C3H4Cl2N4O4 (Cc): theory against experiment

### Volume
| source | value | notes |
|---|---|---|
| r2SCAN+rVV10 | 11.67 Å³/atom | calculated |
| lab | 12.22 Å³/atom | 150 K, diffraction |